DFT (r2SCAN) predicts that InRh<sub>2</sub>Y<sub>3</sub> (space group P4/mmm, no. 123) has an a-axis lattice constant of 3.400 Å, a length of lattice vector c of 11.56 Å, a volumetric mass density of 7.298 g/cm^3, a mean nearest-neighbor separation of 3.015 Å and a minimum nearest-neighbour distance of 2.941 Å.
DFT (r2SCAN) gives tolovkite (IrSbS) (space group P213) an a-axis lattice constant of 6.073 Å. In experiments on IrSbS (P213), a = 6.027 Å (tolovkite).
DFT (PBEsol) predicts that Ti substituting for Cr in CrIr3 (space group Pm-3m) (1 in 8) has an a-axis lattice constant of 3.784 Å, a ⟨d⟩ from the doped site to its 12 NNs of 2.700 Å and a per-atom volume change ΔV/V<sub>0</sub> of 0.564 %.
DFT (PBEsol) gives Au on the Ni site (next to 12 Ni) in Ni<sub>5</sub>Fe<sub>2</sub> (space group R-3m, no. 166) (doped with 5% gold) an a-axis lattice constant of 2.482 Å, a length of lattice vector c of 42.73 Å, a ⟨d⟩ from the doped site to its 12 NNs of 2.522 Å and a per-atom volume change ΔV/V<sub>0</sub> of 2.642 %.
DFT (r2SCAN) predicts that Y on the La site (next to 3 S and 3 Se) in La<sub>8</sub>AsSe<sub>4</sub>S<sub>3</sub> (space group R-3m, no. 166) (1 out of 16) has an a-axis lattice constant of 8.489 Å, a ⟨d⟩ from the doped site to its 6 NNs of 2.908 Å and a per-atom volume change ΔV/V<sub>0</sub> of -0.987 %.
DFT (r2SCAN) predicts that Al<sub>3</sub>In<sub>4</sub>P<sub>5</sub>Sb<sub>2</sub> (space group Cm, no. 8) has an a-axis lattice constant of 18.15 Å, a cell length b of 4.172 Å and a length of lattice vector c of 10.24 Å.
DFT (r2SCAN) gives As on the O site in GaLaOS<sub>2</sub> (space group Pbcm, no. 57) (1 out of 8) an a-axis lattice constant of 5.762 Å, a cell length b of 11.57 Å, a length of lattice vector c of 5.814 Å, a ⟨d⟩ from the doped site to its 2 NNs of 2.329 Å and a per-atom volume change ΔV/V<sub>0</sub> of 4.343 %.
DFT (r2SCAN) predicts that FeHfP (space group Pnma, no. 62) has an a-axis lattice constant of 6.218 Å, a cell length b of 3.715 Å and a length of lattice vector c of 6.971 Å. In experiments on it, a = 6.247, b = 3.718, c = 7.137 Å (on the paper's own axes).
DFT (PBEsol) gives Fe2Co3Pd3 (space group P3m1) an a-axis lattice constant of 2.646 Å and a length of lattice vector c of 16.44 Å.
DFT (r2SCAN) predicts that P on the S site (next to 4 Hg) in ZnHg<sub>3</sub>S<sub>2</sub>Se<sub>2</sub> (space group Pmm2, no. 25) (1 out of 8) has an a-axis lattice constant of 4.130 Å, a cell length b of 8.383 Å, a length of lattice vector c of 5.967 Å, a ⟨d⟩ from the doped site to its 4 NNs of 2.443 Å and a per-atom volume change ΔV/V<sub>0</sub> of -0.274 %.
DFT (r2SCAN) predicts that In<sub>3</sub>NiPd<sub>2</sub> (space group P4/mmm, no. 123) has an a-axis lattice constant of 3.199 Å, a length of lattice vector c of 9.770 Å, a volumetric mass density of 10.23 g/cm^3, a mean nearest-neighbor separation of 2.771 Å and a mean bond length at the Ni site for 14-fold coordination of 2.926 Å.
DFT (r2SCAN) gives Cu on the Ti site in geikielite (magnesium titanate) (space group R-3, no. 148) (doped with 12.5% copper) an a-axis lattice constant of 5.045 Å, a length of lattice vector c of 13.86 Å, a ⟨d⟩ from the doped site to its 6 NNs of 1.960 Å and a per-atom volume change ΔV/V<sub>0</sub> of -0.484 %.
DFT (r2SCAN) predicts that Se on the Ni site (site 2 of 2) in trilayer nickelate La438 (1 out of 6) has an a-axis lattice constant of 3.992 Å, a length of lattice vector c of 26.21 Å, a ⟨d⟩ from the doped site to its 4 NNs of 2.051 Å and a per-atom volume change ΔV/V<sub>0</sub> of 2.717 %.
DFT (r2SCAN) gives MgCdSTe (space group P4/mmm) an a-axis lattice constant of 4.050 Å, a length of lattice vector c of 5.747 Å, a volumetric mass density of 5.221 g/cm^3, a mean nearest-neighbor separation of 2.864 Å and a mean bond length at the Te site for 6-fold coordination of 2.867 Å.
DFT (r2SCAN) predicts that Bi on the As site in CuAsTe<sub>3</sub> (space group P2<sub>1</sub>, no. 4) (1 out of 8) has an a-axis lattice constant of 4.269 Å, a cell length b of 7.166 Å, a length of lattice vector c of 9.751 Å, a ⟨d⟩ from the doped site to its 6 NNs of 3.161 Å and a per-atom volume change ΔV/V<sub>0</sub> of 2.550 %.
DFT (PBEsol) predicts that a film, in (001) orientation, of AuLa (thickness ≈ 9 Å) has an a-axis lattice constant of 4.795 Å, a cell length b of 7.482 Å, a mean nearest-neighbor separation of 2.990 Å and an out-of-plane distance between the outermost atoms of 7.474 Å.
DFT (r2SCAN) gives Y on the Mo site in D019 Ir<sub>3</sub>Mo (1 out of 6) an a-axis lattice constant of 5.536 Å, a length of lattice vector c of 4.429 Å, a ⟨d⟩ from the doped site to its 12 NNs of 2.817 Å and a per-atom volume change ΔV/V<sub>0</sub> of 2.153 %.
DFT (r2SCAN) predicts that Cd on the Ca site in Al<sub>4</sub>Ni<sub>2</sub>ScCa (space group Amm2, no. 38) (1 out of 4) has an a-axis lattice constant of 6.873 Å, a cell length b of 3.997 Å, a length of lattice vector c of 9.680 Å, a ⟨d⟩ from the doped site to its 13 NNs of 3.016 Å and a per-atom volume change ΔV/V<sub>0</sub> of -1.862 %.
DFT (r2SCAN) predicts that PdPt<sub>3</sub>Sr<sub>2</sub>Si<sub>4</sub> (space group P-4m2, no. 115) has an a-axis lattice constant of 4.313 Å and a length of lattice vector c of 9.867 Å.
DFT (r2SCAN) predicts that VTa2C2 (space group Immm) has an a-axis lattice constant of 3.036 Å, a cell length b of 4.446 Å, a length of lattice vector c of 8.906 Å, a volumetric mass density of 12.07 g/cm^3, a mean nearest-neighbor separation of 2.106 Å and a mean bond length at the V site for 4-fold coordination of 2.096 Å.
DFT (r2SCAN) predicts that K2Li2PbO4 (space group C2/m) has an a-axis lattice constant of 12.14 Å, a cell length b of 3.378 Å and a length of lattice vector c of 6.301 Å.
DFT (r2SCAN) predicts that Bi on the Sn site in SnFrTe<sub>3</sub> (space group P-1, no. 2) (1 out of 6) has an a-axis lattice constant of 7.874 Å, a cell length b of 8.226 Å, a length of lattice vector c of 8.639 Å, a ⟨d⟩ from the doped site to its 4 NNs of 3.017 Å and a per-atom volume change ΔV/V<sub>0</sub> of 0.317 %.
DFT (PBEsol) gives P on the Te site (site 3 of 3) in SnGe<sub>5</sub>S<sub>3</sub>Te<sub>3</sub> (space group P1, no. 1) (1 out of 12) an a-axis lattice constant of 4.028 Å, a cell length b of 6.736 Å, a length of lattice vector c of 11.03 Å, a ⟨d⟩ from the doped site to its 6 NNs of 2.638 Å and a per-atom volume change ΔV/V<sub>0</sub> of -2.344 %.
DFT (r2SCAN) predicts that Zr on the Hf site (site 2 of 2) in GaHf<sub>4</sub>GeC<sub>2</sub> (space group P-6m2, no. 187) (1 out of 16) has an a-axis lattice constant of 3.294 Å, a length of lattice vector c of 13.68 Å, a ⟨d⟩ from the doped site to its 3 NNs of 2.309 Å and a per-atom volume change ΔV/V<sub>0</sub> of 0.312 %.